Simulation summary

Within r2SCAN, AlCu14Mn (P4/mmm, No. 123) is found to have an elastic constant C13 of 134.3 GPa, an elastic constant C33 of 189.4 GPa, an elastic constant C44 of 92.20 GPa, a largest spin moment on one atom of 4.061 μB, a Poisson's ratio (Hill average) of 0.333 and a longitudinal speed of sound in a polycrystal of 5.187 km/s.
Within PBEsol, RbGeCl3 (Amm2) (remark: without LO-TO splitting) is found to have a top optical phonon of 266 cm-1.
Within r2SCAN, Y5LaSb6 (C2/m, No. 12) is found to have a density of states within about 0.4 eV of the Fermi level of 0.122 states/eV per atom.
Within r2SCAN, Co8V3Ti (P-4m2, No. 115) (at the lattice parameters of TiV3Cr8) is found to have a density of states within about 0.4 eV of the Fermi level of 1.165 states/eV per atom, a spin polarisation near the Fermi level of -15.13 % and a largest spin moment on one atom of 1.748 μB.
In5N3P2 (R3m) was studied in vdW-DF, where its density of states within about 0.2 eV of the Fermi level equals 0.074 states/eV per atom.
Within MACE-MPA-0 (machine-learned potential), Al5Cu3Pt2 (P4/mmm, No. 123) is found to have an elastic constant C11 of 121.2 GPa, an elastic constant C12 of 146.5 GPa, an elastic constant C13 of 127.5 GPa, an elastic constant C33 of 223.7 GPa and an elastic constant C44 of 77.60 GPa.
Within vdW-DF3-opt1, CClN (I4mm, No. 107) (external pressure of 3 GPa) is found to have a volume of 17.9 Å³/atom. In experiments on CClN (Pmmn) at ambient pressure, the volume is 21.63 Å³/atom (diffraction).
Within optB86b-vdW, Al2Ru (Fddd, No. 70) (under biaxial strain of +2% in the (001) plane, other dimensions fixed) is found to have a theoretical band gap of 0.15 eV. In the lab, unstrained Al2Ru (Fddd) shows a band gap of 0.3 eV (polycrystal, 95% dense, Arrhenius fit of resistivity above 500 K).
Within SG4, Ni2Ge (P-62m, No. 189) (biaxially strained by -2% in the (0001) plane) is found to have a density of states within about 0.2 eV of the Fermi level of 0.360 states/eV per atom.
C7H6N4Te (P-1, No. 2) was studied in TASK (remark: doubtful), where its hole mass (harmonic mean over directions) equals 2.885 m_e.
Y2MgSiN4 (I-42m, No. 121) was studied in PBEsol (remark: without LO-TO splitting), where its top optical phonon equals 734 cm-1.
W2V2S5Te3 (Pm) (-2.25% biaxial strain in the (100) plane) was studied in r²SCAN+D3(BJ), where its volume equals 19.9 Å³/atom.